Calculated properties

We ran r²SCAN+rVV10 on C4H2CsN3O4 (space group P2_1/c) and found that its mean atomic volume is 12.1 Å³ per atom. Measurements on C4H2CsN3O4 (P21/c) find a volume of 12.92 Å³/atom (298 K, diffraction).